Simulation summary

Calculations on tetragonal ordered W<sub>0.5</sub>Mo<sub>0.5</sub>Ru [P4/mmm] with SevenNet-l3i5 (machine-learned potential) yield a G<sub>VRH</sub> of 67.01 GPa, a VRH-averaged elastic modulus E of 185.7 GPa, a stiffness matrix element C11 of 407.8 GPa, a stiffness matrix element C12 of 135.6 GPa, a stiffness matrix element C13 of 254.3 GPa and a stiffness matrix element C33 of 356.9 GPa. Calculations on trigonal Zr<sub>3</sub>IrCo<sub>2</sub> [P-3m1] with DFT-r2SCAN (remark: not the ground state; doubtful: it includes the strain energy of another functional's geometry) yield a ΔE<sub>f</sub> of -0.57 eV/atom. Calculations on monoclinic ordered Ta<sub>0.5</sub>Nb<sub>0.5</sub>I<sub>3</sub>Br [C2] (+0.75% uniaxial strain along [010]) with rVV10 yield a cell volume per atom of 34.7 Å3/atom. Calculations on orthorhombic SrSnO<sub>3</sub> [Imma] with DFT-PBEsol yield a CBM effective mass of 0.35 m₀. In experiments on unstrained ZnS (16-layer polytype, P63mc), the volume is 19.78 Å³/atom (diffraction). Calculations on hexagonal ZnS [P6<sub>3</sub>mc] (+1.2% uniaxial strain along [11-20]) with DFT-PBEsol yield a cell volume per atom of 19.3 Å3/atom. Calculations on orthorhombic Li<sub>2</sub>SiO<sub>3</sub> [Cmc2<sub>1</sub>] (+3.6% uniaxial strain along [010]) with DFT (LDA) yield a strain energy of 4.250 meV atom⁻¹ and a σ (uniaxial, tension positive) of 3.975 GPa. Calculations on Cs2KRbMg2Cd2Sb4 [Fmm2] (+1.2% uniaxial strain along [100]) with M11 yield a theoretical min. direct gap of 4.884 eV. Measurements on ScV0.5P0.5O4 (alloy, I41/amd) find a band gap of 3.46 eV (295 K, diffuse reflectance). Calculations on orthorhombic Sc<sub>2</sub>VPO<sub>8</sub> [Amm2] with DFT-HSE06 yield a theoretical band gap of 4.72 eV. With DFT-r2SCAN, we obtain for CrMn2Co [Fm-3m] (remark: doubtful: the run may have ended in a false, metastable or unconverged electronic or spin state) a ΔE<sub>f</sub> of 0.36 eV/atom. Calculations on trigonal ordered SrCd<sub>0.5</sub>Zn<sub>0.5</sub>OSe [P3m1] with DFT-PBEsol yield a CBM effective mass of 0.18 m₀. With B3PW91, we obtain for monoclinic AsS<sub>2</sub> [C2/m] a theoretical min. direct gap of 2.631 eV. Calculations on trigonal AgNiIn<sub>2</sub> [P3m1] (at 4 GPa) with DFT-PBEsol yield a cell volume per atom of 17.8 Å3/atom. As measured, NiFe (alloy, Fm-3m) has an ordered moment of 2.6 μB (for Fe, neutron diffuse scattering). Calculations on L10 NiFe [P4/mmm] with DFT-HSE06 yield a mean density of states in a window of roughly ±0.2 eV centred on E<sub>F</sub> of 0.370 states/eV per atom, a spin polarization near E<sub>F</sub> of -48.31 % and a highest spin moment of any atom of 3.037 μB. With PET-OMAD-S (machine-learned potential), we obtain for Sn7Ge5 [Cm] a ΔE<sub>f</sub> of 0.08 eV/atom. Calculations on ScCr2Ge2 [I4/mmm] with DFT-PBEsol yield a ΔE<sub>f</sub> of -0.30 eV/atom. With DFT-PBEsol, we obtain for BaSnCl4 [P4/mmm] a ΔE<sub>f</sub> of -1.82 eV/atom. With r2SCAN+D3(BJ), we obtain for trigonal Hf<sub>3</sub>S<sub>2</sub>Se<sub>2</sub>Te<sub>2</sub> [P3m1] (+1.8% shear strain between [1-100] and [0001]) an average nearest-neighbor distance of 2.652 angstrom, a shortest bond length from Hf to its first coordination sphere of 2.529 angstrom and a distance from Hf to its farthest first-shell neighbor of 2.866 angstrom. With LDA+SOC, we obtain for TiRuPtCu [Pmmm] (at 6 GPa) a cell volume per atom of 12.9 Å3/atom. Calculations on orthorhombic SbInO<sub>3</sub> [Pnma] with DFT-r2SCAN yield a directional harmonic mean hole mass ⟨1/m<sub>h</sub>*⟩⁻¹ of 1.973 m₀ and a median ħω of optical transitions of 6.619 eV. Calculations on Ti4InN2S [P-6m2] (+2.4% biaxial strain in the (11-20) plane) with WC yield a mean density of states in a window of roughly ±0.2 eV centred on E<sub>F</sub> of 0.552 states/eV per atom. Calculations on orthorhombic Na<sub>3</sub>PTe<sub>4</sub> [Pmn2<sub>1</sub>] with PET-OMat-S (machine-learned potential) yield a G<sub>VRH</sub> of 6.68 GPa, a VRH-averaged elastic modulus E of 17.67 GPa, a Poisson's ratio (Hill) of 0.324, a longitudinal wave velocity of the polycrystalline aggregate of 2.625 km/s, a polycrystalline transverse sound velocity of 1.341 km/s and a Debye temperature Θ<sub>D</sub> from the average sound velocity of 137.9 K. With OFR2, we obtain for hexagonal TaCuSi [P6<sub>3</sub>/mmc] a cell volume per atom of 14.0 Å3/atom. With DFT-PBEsol, we obtain for cubic NaTaO3 [Pm-3m] a bulk modulus of 208 GPa. Calculations on hexagonal BaHgIn [P6<sub>3</sub>/mmc] with DFT-HSE06 (remark: doubtful) yield a mean density of states in a window of roughly ±0.2 eV centred on E<sub>F</sub> of 0.521 states/eV per atom.